At the PET-MAD-S 1.6 (machine-learned potential) level, spinel Si3N4 shows an average volume per atom of 8.2 A^3/atom. When Si3N4 (P63/m) is measured, the volume is 10.42 Å³/atom (diffraction).

At the GGA-PBEsol level, KAg2PS4 [I-42m] shows an average volume per atom of 21.9 A^3/atom. Experimentally, KAg2PS4 (I-42m) has a volume of 22.56 Å³/atom (diffraction).

According to GGA-PBEsol, hexagonal scandium potassium oxide (ScKO2) [P6_3/mmc, no. 194] (at 1.5 GPa) has an average volume per atom of 15.3 A^3/atom.

At the r²SCAN level, rhombohedral Hg1 S1 Se1 Zn1 [R3m, no. 160] (-3.6% uniaxial strain along [0001]) shows an average volume per atom of 23.9 A^3/atom.

At the PET-OMat-S (machine-learned potential) level, rhombohedral ordered In0.75Ga0.25P [R3m, no. 160] (+1% uniaxial strain along [0001]) shows an average volume per atom of 25.2 A^3/atom.

At the PET-OMat-S (machine-learned potential) level, trigonal As3 Ga4 In2 P3 [P3m1, no. 156] shows an average volume per atom of 24.2 A^3/atom.

According to PET-MAD-S 1.6 (machine-learned potential), Ta3Mo5 [Pmmm] (-3% biaxial strain in the (010) plane) has an average volume per atom of 15.9 A^3/atom.

According to PET-OMat-S (machine-learned potential), hexagonal As2 In1 P1 Zn3 [P-6m2, no. 187] has an average volume per atom of 21.5 A^3/atom.

According to CHGNet 0.3.0 (machine-learned potential), hexagonal lutetium iron oxide (LuFeO3) [P6_3cm, no. 185] (-2.4% uniaxial strain along [0001]) has an average volume per atom of 12.2 A^3/atom. When unstrained LuFeO3 (Pnma) is measured, the volume is 10.94 Å³/atom (diffraction).

At the r²SCAN level, wurtzite CdS [P6_3mc, no. 186] shows an average volume per atom of 25.5 A^3/atom. As measured, CdS (P63mc) has a volume of 25.12 Å³/atom (diffraction).

According to PBE+D3(BJ), hexagonal Al1 As1 B1 N1 [P-6m2, no. 187] (-2% uniaxial strain along [11-20]) has an average volume per atom of 14.7 A^3/atom.

According to GGA-PBE, spinel LiTi2O4 [Fd-3m] (+3% biaxial strain in the (001) plane) has an average volume per atom of 11.1 A^3/atom. Experiment gives unstrained LiTi2O4 (Fd-3m) a volume of 10.55 Å³/atom (diffraction).

At the optB88-vdW level, L12 Ni3Si shows an average volume per atom of 10.8 A^3/atom.

According to GFN1-xTB (tight binding), trigonal C6 Pb1 Si5 [P3m1, no. 156] (-0.8% biaxial strain in the (10-10) plane) has an average volume per atom of 12.0 A^3/atom.

According to PBE+U, trigonal potassium cobalt oxide (K14Co2O9) [P-3, no. 147] has an average volume per atom of 21.0 A^3/atom.

At the MACE-MPA-0 (machine-learned potential) level, monoclinic O3 Si1 Zn1 [Cm, no. 8] (+1% uniaxial strain along [001]) shows an average volume per atom of 10.5 A^3/atom. Experimentally, unstrained O3 Si1 Zn1 (C2/c) has a volume of 11.05 Å³/atom (diffraction).